Computed values

Calculations on GaN [P6_3/mmc] with HSEsol yield a computed smallest direct gap of 2.579 eV. In experiments on GaN (hexagonal, P63mc), the band gap is 3.44 eV (298 K).
Calculations on PbBi2ZrO6 [R32] (at 6 GPa) with r2SCAN yield a computed smallest direct gap of 1.040 eV.
With PBE, we obtain for MgCdZnO3 [Imm2] (-1.5% uniaxial strain along [100]) a computed smallest direct gap of 0.732 eV.
With PBE0, we obtain for BC8 C a computed smallest direct gap of 4.316 eV. Experimentally, C (diamond, Fd-3m) has a smallest direct gap of 7.3 eV (Γ25'v to Γ15c).
Calculations on rutile SnO2 [P42/mnm] with GW (G₀W₀@LDA) yield a computed smallest direct gap of 2.728 eV. Experiment gives SnO2 (P42/mnm) a band gap of 3.6 eV (tetragonal).
Calculations on Ca4NSbBr2 [I-4m2] (at 4 GPa) with PBEsol yield a computed smallest direct gap of 1.308 eV.
With PBEsol, we obtain for InGaAl2Se6 [Cm] a computed smallest direct gap of 0.713 eV.
Calculations on CuCl [Fm-3m] with GW (G₀W₀@PBE) yield a computed smallest direct gap of 2.875 eV. In the lab, CuCl (F-43m) shows a band gap of 3.4 eV.
With GW (G₀W₀@PBE), we obtain for MgZnSSe [P3m1] a computed smallest direct gap of 2.846 eV.
Calculations on In2GaAlAs4 [Cm] with HSE06 yield a computed smallest direct gap of 1.049 eV.
With HSE06, we obtain for BaAlSiH [P3m1] (-1.6% biaxial strain in the (0001) plane) a computed smallest direct gap of 1.863 eV.
Calculations on PbGePBr [Pmn2_1] (+1% biaxial strain in the (010) plane) with HSE06@PBE yield a computed smallest direct gap of 1.432 eV.
Calculations on Zn3S2Se [P3m1] (-4.5% biaxial strain in the (0001) plane, other dimensions held) with PBE+D3(BJ) yield a computed smallest direct gap of 1.891 eV.
With HSE06@PBE, we obtain for ordered Ge0.5Si0.5O2 [C2] a computed smallest direct gap of 6.121 eV.
Calculations on rhodochrosite (MnCO3) [R-3c] (-2% biaxial strain in the (0001) plane) with PBE yield a computed smallest direct gap of 2.371 eV.
Calculations on GaNO4 [I-4] with HSE06@PBE yield a computed smallest direct gap of 6.934 eV.